Formula	Space group	System	Theory	Remark	Result	lab value
InN3Sc2	C2/m	(001)-plane biaxial strain: -1.6%	DFT-LDA	doubtful	strain energy E_s 8.634 meV atom⁻¹	-
Ba2Si6Sr	P-3m1	(10-10)-plane biaxial strain: +1.5%	GGA-PBEsol	-	computed VBM–CBM gap 0.00 eV	-
O5V2	P-1	-	PBE+D3(BJ)	-	E_f -2.22 eV atom⁻¹	O5V2 (Pmmn): formation enthalpy -1550 kJ/mol (298 K, Kubaschewski thermochemical tables)
rhodochrosite (MnCO3)	R-3c	+1% biaxial strain in the (10-10) plane	MACE-MPA-0 (machine-learned potential)	-	average volume per atom 11.1 Å³ per atom	unstrained MnCO3 (R-3c): volume 10.28 Å³/atom (diffraction)
Cd3SeTe2	P-3m1	-	revTPSS	-	electronic DOS in a window of about ±0.2 eV centered on the Fermi energy 0.287 states/eV per atom	-
CaCo2O4	Cmcm	(001)-plane biaxial strain: -1.5%	DFT-LDA	-	average volume per atom 8.9 Å³ per atom	-
Ba2MgOsO6	Fm-3m	at 3 GPa	HSEsol	-	maximum local spin moment 0.924 Bohr magnetons	-
ordered Ge1.5Si1.5N4	R-3m	-	GGA-PBE	-	average volume per atom 9.4 Å³ per atom	-
AsCd2I	R-3m	(10-10)-plane biaxial strain: +1%	GGA-PBEsol	-	average volume per atom 26.3 Å³ per atom	-
FeKTe2	C2/c	(010)-plane biaxial strain: +1.5%	GGA-PBE	-	average volume per atom 34.5 Å³ per atom	-
CrMnAs2	Pmc21	-	GGA-PBE	doubtful: it relaxed to a cell whose proportions differ from the given one's by over 8%	E_f -0.28 eV atom⁻¹	-
ScTaO4	Pc	-2% biaxial strain in the (010) plane	SevenNet-0 (machine-learned potential)	-	strain energy E_s 5.807 meV atom⁻¹; mean in-plane normal stress in the tension-positive convention -4.391 GPa	-
Ni3Cu3Sn2	R-3m	-	GGA-PBE	-	lowest q = 0 optical phonon frequency ν_opt (minus sign if imaginary) 41.09 cm^-1	-
AuCuSn2	R-3	-	PET-MAD-S 1.6 (machine-learned potential)	without LO-TO splitting	highest Γ-point phonon frequency 209 cm^-1	-
SiO2	Pccn	+3% biaxial strain in the (100) plane	optB88-vdW	-	electron effective mass m* 0.54 m_0	SiO2 (amorphous): electron mass 0.5 m_e (film, tunnelling effective mass, thermally grown thin oxide, Fowler-Nordheim tunnelling)
WNb3	P4/mmm	+1.6% biaxial strain in the (100) plane	GGA-PBEsol	-	computed VBM–CBM gap 0.00 eV	-
Se2Ta	Pa-3	-	PBE+D3(BJ)	-	E_f -0.35 eV atom⁻¹	-
HfS2Se2Ti	-	atomically thin sheet	SCAN	-	E_vac − E_CBM 5.71 eV	-
YNi2Si2	I4/mmm	-	PET-OMat-S (machine-learned potential)	-	average volume per atom 14.9 Å³ per atom	volume 14.97 Å³/atom (diffraction)
AlNi4Ti3	Im-3m	-	EAM (force field)	without LO-TO splitting	highest Γ-point phonon frequency 310 cm^-1	-
ordered SnS1.5Se0.5	Cm	-	PBE+D3(BJ)	-	total energy minus that of the Cm configuration in which 38% of pairs are unlike 4.065 meV atom⁻¹	-
CdNSbSi	P3m1	0.5 GPa	LAK	-	average volume per atom 22.0 Å³ per atom	-
Ge2MoSi2W	C2/m	(010)-plane biaxial strain: -1.5%	GGA-PBEsol	-	lattice parameter a 8.493 Å; unit-cell edge length b 3.283 Å; c-axis lattice parameter 6.412 Å; theoretical density 9.642 g/cm3; mean nearest-neighbour distance 2.603 Å; d_min(Mo–first shell) 2.637 Å	-
In2Mg2O5	P63/mmc	-	MACE-MPA-0 (machine-learned potential)	-	lowest q = 0 optical phonon frequency ν_opt (minus sign if imaginary) 39.94 cm^-1	-
MnFe3	C2/m	at 2 GPa	GGA-PBE	doubtful	lattice parameter a 8.283 Å; unit-cell edge length b 2.475 Å; c-axis lattice parameter 4.344 Å; theoretical density 8.413 g/cm3; mean nearest-neighbour distance 2.475 Å; d_min(Fe–first shell) 2.475 Å	-
ordered CdSe0.5Te0.5	P3m1	-	GLLB-SC	-	computed VBM–CBM gap 0.84 eV	-
Ti5SiN8	F-43m	-	SevenNet-0+D3(BJ) (machine-learned potential)	-	bulk modulus B_0 243 GPa	-
YSc2InN4	I-4m2	+0.75% biaxial strain in the (001) plane	optB88-vdW	-	computed lowest direct band-gap energy E_dir 0.825 eV	-
Hg4SSeTe2	P3m1	-	Stillinger-Weber (force field)	without LO-TO splitting	highest Γ-point phonon frequency 323 cm^-1	-
wurtzite CdSe	-	-	PET-OMat-S (machine-learned potential)	-	average volume per atom 29.9 Å³ per atom	volume 28.05 Å³/atom (diffraction)
Cd3Y	Fm-3m	-	WC	-	average volume per atom 21.8 Å³ per atom	volume 25.45 Å³/atom (diffraction)
IInPSc	P4mm	-	optB88-vdW	-	average volume per atom 30.7 Å³ per atom	-